First-principles data

We ran r²SCAN on Ta1 Ti5 Zn4 (space group P4/mmm, No. 123) and found that its intraband plasma frequency is 1.87 eV, its rms band velocity at the Fermi level is 1.98 ×10⁵ m/s, its ρλ is 30.4 ×10⁻¹⁶ Ω m², its lowest free-carrier plasma energy is 1.05 eV, its ω<sub>p</sub>,max is 2.17 eV and its product of resistivity and electron mean free path along the most favourable axis is 23.2 ×10⁻¹⁶ Ω m². We ran r²SCAN on Sr2IrAu3Sn4 (space group P-4m2) and found that its average Bader charge of Sr is 1.46 e, its average Bader charge of Ir is -1.12 e, its average Bader charge of Au is -1.06 e and its average Bader charge of Sn is 0.34 e. When ordered Hf<sub>0.25</sub>Zr<sub>0.75</sub>Rh (space group P4/mmm, No. 123) is calculated with r²SCAN, the reflectance (λ = 450 nm) is 34 %, the reflectance (λ = 550 nm) is 38 %, the reflectance (λ = 633 nm) is 50 % and the reflectance (λ = 650 nm) is 52 %. When LaPdGaGe2 (space group I-4m2) is calculated with r²SCAN, the 4s orbital population per Ga atom (occupied states) is 1.1, the centroid of the occupied Ga 4s PDOS (E<sub>F</sub> = 0) is -7.11 eV, the 4p orbital population per Ga atom (occupied states) is 2.0, the centroid of the occupied Ga 4p PDOS (E<sub>F</sub> = 0) is -4.73 eV, the 4s orbital population per Ge atom (occupied states) is 1.3 and the centroid of the occupied Ge 4s PDOS (E<sub>F</sub> = 0) is -9.42 eV. When (NH4)2Zn5(HPO3)6·4H2O (space group P-1) is calculated with r²SCAN+rVV10, the atomic volume is 10.3 Å³ per atom. As measured, it has a volume of 10.79 Å³/atom (293 K, diffraction). We ran r²SCAN on Bi1 O1 Sc2 (space group P4/nmm, No. 129) and found that its N(E<sub>F</sub>) is 0.46 per eV per atom. We ran r²SCAN on In1 Ir4 Sc3 (space group R-3m, No. 166) and found that its intraband plasma frequency is 0.85 eV, its rms band velocity at the Fermi level is 4.46 ×10⁵ m/s, its ρλ is 344 ×10⁻¹⁶ Ω m², its lowest free-carrier plasma energy is 0.82 eV, its ω<sub>p</sub>,max is 0.86 eV and its product of resistivity and electron mean free path along the most favourable axis is 339 ×10⁻¹⁶ Ω m². We ran r²SCAN on Ni5InGa2 (space group I4/mmm) and found that its interband ε<sub>2</sub> at 0.5 eV is 55, its interband ε<sub>2</sub> at 0.75 eV is 45, its interband ε<sub>2</sub> at 1 eV is 33, its interband ε<sub>2</sub> at 1.25 eV is 26, its interband ε<sub>2</sub> at 1.5 eV is 20 and its interband ε<sub>2</sub> at 2 eV is 13. When Ag2 S4 Tl2 U1 (space group C2/m, No. 12) is calculated with HSE06, the calculated minimum direct band gap is 2.08 eV. We ran r²SCAN+rVV10 on Br1 I1 O1 U1 (space group Pc, No. 7) and found that its m*<sub>e</sub> (∥ layers) is 3.6 m_0, its electron DOS mass m<sub>de</sub> is 4.4 m_0, its effective density of states in the conduction band at 300 K is 2.3e+20 per cm³, its gap to the next-higher conduction band in the same spin channel is 0.08 eV, its energy of the opposite-spin conduction band minimum above the CBM is 0.85 eV and its hole effective mass m<sub>p</sub>* is 15 m_0. When Fe1 Ga4 Ni1 Sc2 (space group Amm2, No. 38) is calculated with r²SCAN, the compression modulus is 111 GPa. We ran r²SCAN on HfTiCo2Ir2Ga2 (space group P-4m2) and found that its DOS(E<sub>F</sub>) (with SOC) is 0.29 per eV per atom. When Ag2 Cl6 Cs1 La1 (space group C2/c, No. 15) is calculated with r²SCAN+rVV10, the principal EFG component V<sub>zz</sub> at the La site is 9.32 ×10²¹ V/m², the electric field gradient asymmetry η at the lanthanum nucleus is 0.94, the magnitude of the La quadrupole coupling constant is 46.4 MHz and the highest NQR transition frequency for La is 9.01 MHz. We ran r²SCAN + SOC on Ta2Ir2SnGe (space group Pm) and found that its spin splitting of the valence band is 29 meV, its spin-splitting coefficient α<sub>VB</sub> is 0.30 eV Å and its SOC-induced conduction-band spin splitting is 0.00 meV. When Al4 Au1 Rh1 Y2 (space group Amm2, No. 38) is calculated with r²SCAN, the worst-axis ρ<sub>0λ</sub> is 41.2 ×10⁻¹⁶ Ω m². When Al1 Ga2 Ti3 (space group C2/c, No. 15) is calculated with r²SCAN, the 3d orbital population per Ti atom (occupied states) is 3.0, the centroid of the occupied Ti 3d PDOS (E<sub>F</sub> = 0) is -1.40 eV, the 4s orbital population per Ga atom (occupied states) is 1.1, the centroid of the occupied Ga 4s PDOS (E<sub>F</sub> = 0) is -6.69 eV, the 4p orbital population per Ga atom (occupied states) is 2.4 and the centroid of the occupied Ga 4p PDOS (E<sub>F</sub> = 0) is -3.00 eV. When In1 S4 Sn1 Zn1 (space group Imma, No. 74) is calculated with r²SCAN, the PDOS(E<sub>F</sub>) of zinc 3d orbitals per eV per atom of Zn is 0.007, the PDOS(E<sub>F</sub>) of indium 5s orbitals per eV per atom of In is 0.020, the PDOS(E<sub>F</sub>) of indium 5p orbitals per eV per atom of In is 0.010, the PDOS(E<sub>F</sub>) of tin 5s orbitals per eV per atom of Sn is 0.67, the PDOS(E<sub>F</sub>) of tin 5p orbitals per eV per atom of Sn is 0.018 and the PDOS(E<sub>F</sub>) of sulfur 3p orbitals per eV per atom of S is 0.27. We ran HSE06 on Mo1 O7 P2 (space group Pa-3, No. 205) and found that its calculated minimum direct band gap is 1.73 eV. We ran r²SCAN+rVV10 on Ag1 Br6 K3 Rb2 (space group C2/m, No. 12) and found that its effective mass m<sub>n</sub>* for electrons 6° away from the c axis is 0.40 m_0, its electron effective mass at 6° from the normal to the bc plane is 0.42 m_0 and its electron effective mass along the b axis is 0.45 m_0. We ran r²SCAN+rVV10 on Ba4IrAu (space group C2/c) and found that its Ir magnetic moment is 0.03 μB. When AgNiAlF6 (space group P-31c) is calculated with r²SCAN+U, the average Bader charge of Ag is 0.85 e, the average Bader charge of Ni is 1.49 e, the average Bader charge of Al is 2.63 e and the average Bader charge of F is -0.83 e. We ran r²SCAN+rVV10 shifted to the HSE06 gap on InCl (space group Cmcm) and found that its refractive index n<sub>a</sub> at 589 nm is 2.61, its n<sub>b</sub>(589 nm) is 2.83 and its index of refraction along c at a wavelength of 589 nm is 3.13. When Al1 Ir1 La1 (space group Pnma, No. 62) is calculated with r²SCAN, the principal EFG component V<sub>zz</sub> at the La site is 5.94 ×10²¹ V/m², the electric field gradient asymmetry η at the lanthanum nucleus is 0.38, the magnitude of the La quadrupole coupling constant is 29.6 MHz, the highest NQR transition frequency for La is 6.25 MHz, the principal EFG component V<sub>zz</sub> at the Al site is -0.85 ×10²¹ V/m² and the electric field gradient asymmetry η at the aluminum nucleus is 0.37. We ran r²SCAN on Al1 Co2 Ge1 (space group Fm-3m, No. 225) and found that its atomic volume is 11.5 Å³ per atom. When LaNiRu (space group Imma) is calculated with r²SCAN, the volume-specific absorption cross-section σ<sub>abs</sub>/V of a small sphere in H₂O (400–700 nm) is 11 μm²/μm³ and the volume-specific absorption cross-section σ<sub>abs</sub>/V of a small sphere in H₂O (700–1350 nm) is 3.7 μm²/μm³. When Ac2 Bi1 S6 Sc1 (space group P2<sub>1</sub>/c, No. 14) is calculated with r²SCAN+rVV10, the magnitude of the Sc quadrupole coupling constant is 8.03 MHz, the highest NQR transition frequency for Sc is 1.70 MHz, the principal EFG component V<sub>zz</sub> at the Ac site is -19.6 ×10²¹ V/m² and the electric field gradient asymmetry η at the actinium nucleus is 0.31. We ran r²SCAN+U shifted to the HSE06 gap on Cl6 Cu1 Ni1 Rb2 (space group I4/mmm, No. 139) and found that its ordinary refractive index at 589 nm is 2.27 and its index of refraction along c at a wavelength of 589 nm is 1.90. When Au2 Sn3 Sr1 (space group C2/m, No. 12) is calculated with r²SCAN, the nearest-neighbour bond length d(Au–Sn) is 2.78 Å and the nearest-neighbour bond length d(Sr–Au) is 3.28 Å. When F6 Ge1 In2 (space group P-3m1, No. 164) is calculated with r²SCAN, the formation energy from the elements is -2.33 eV/atom. When Se1 Ti2 (space group C2/m, No. 12) is calculated with HSE06, the calculated band gap E<sub>g</sub> is 0.00 eV. We ran r²SCAN on Au1 Co2 Y5 (space group I4/mcm, No. 140) and found that its logarithmic derivative of the magnetic moment with respect to volume is 2.41 and its bulk modulus under hydrostatic loading is 64.5 GPa. We ran r²SCAN+rVV10 on Ba6 F1 In2 N1 (space group Fm-3m, No. 225) and found that its unscreened Drude ħω_p is 2.29 eV, its energy of the lowest plasmon mode is 6.60 eV, its percentage of solar radiation absorbed by an opaque slab is 59 %, its daylight transmission at 10 nm thickness is 45 % and its mean ε2 over 800–2500 nm (interband only, no Drude term) is 11.